Experimentally, HgGa2Se4 (I-4) has a band gap of 1.95 eV.
Task: estimate the HSE result for defect chalcopyrite mercury selenogallate (space group I-4).
Answer: computed energy band gap 1.90 eV